With PBEsol, we obtain for SnCu4Ag (F-43m) a density of states within about 0.2 eV of the Fermi level of 0.387 states/eV per atom, a Drude plasma energy (mean over directions) of 6.709 eV and a resistivity times mean free path, ρλ (mean over directions) of 9.385 10⁻¹⁶ Ω m².

With HISS+SOC, we obtain for Sn2Ni3Pd2 (R-3m) a density of states within about 0.2 eV of the Fermi level of 0.359 states/eV per atom.

Calculations on NiPSe (P3m1) with BEEF-vdW yield a density of states within about 0.2 eV of the Fermi level of 0.407 states/eV per atom and a mean Fermi velocity of 5.944 10⁵ m/s.

Calculations on MnLaSi2 (Cmcm) with PBEsol yield a density of states within about 0.2 eV of the Fermi level of 0.444 states/eV per atom, a spin polarisation near the Fermi level of -20.51 % and a largest spin moment on one atom of 1.827 μB. Experimentally, it has an ordered moment of 2.07 μB (for Mn, 2 K, neutron powder diffraction).